Calculations on Sn3Se4S2 (space group P-1, triclinic) with r²SCAN+D3(BJ) yield a computed min. direct gap of 1.301 eV.

With HSE06@PBE, we obtain for Sb2SeTe2 (space group Pm, monoclinic) (remark: doubtful: the gap is so narrow that the bands may be crossed or inverted) a computed min. direct gap of 0.071 eV. In the lab, Sb2SeTe2 (R-3m) shows a band gap of 0.34 eV (296 K, optical transmission).

Calculations on orthorhombic ZnGeN2 (space group Pna2_1, orthorhombic) with HSE06@PBE yield a computed min. direct gap of 3.263 eV. Measurements on ZnGeN2 (Pna21) find a band gap of 3.2 eV (powder, diffuse reflectance at room temperature).

Calculations on the (010) ordered Mg0.5Zn0.5O surface (space group C2/m, monoclinic) (film thickness 6.0 Å) with DFT-PBE yield a computed min. direct gap of 0.992 eV. Experiment gives Mg0.5Zn0.5O (alloy, P63mc) a band gap of 4.5 eV (film).

With DFT-PBEsol, we obtain for löllingite-type RuAs2 a computed min. direct gap of 0.791 eV.

With DFT-r2SCAN, we obtain for the (100) surface of Ga4AlSb5 (space group Imm2) (4.3 Å film) a computed min. direct gap of 1.513 eV. Measurements on Al0.2Ga0.8Sb (alloy, F-43m) find a band gap of 0.94 eV (300 K, cast ingot, p-type 8.6e17 to 2.8e18 cm-3, optical).

Calculations on a thin (0001)-oriented layer of SiO2 (~9 Å thick, outermost O replaced by Se) with revTPSS yield a computed min. direct gap of 2.638 eV.

Calculations on a two-dimensional crystal of MgPb3I8 (magnesium lead iodide) (space group P2/m, monoclinic) (2-layer-thick film) with PBEsol+D3 yield a computed min. direct gap of 2.633 eV.

Calculations on the (11-20) BeZn2SSe2 surface (space group P3m1, trigonal) (film thickness 9.5 Å) with r²SCAN+D4 yield a computed min. direct gap of 2.893 eV.

With DFT-PBEsol, we obtain for the (101) surface of Ba3Sc2O6 (space group I4/mmm) (8.1 Å film) a computed min. direct gap of 2.857 eV.

With DFT-PBE, we obtain for the (110) PbSn4SeTe4 surface (space group I4mm, tetragonal) (film thickness 12.8 Å) a computed min. direct gap of 0.524 eV.

Calculations on C (space group Fd-3m) with LAK yield a computed min. direct gap of 6.101 eV. Experiment gives C (Fd-3m) a smallest direct gap of 7.12 eV (diamond, natural diamond, onset of direct absorption, optical absorption).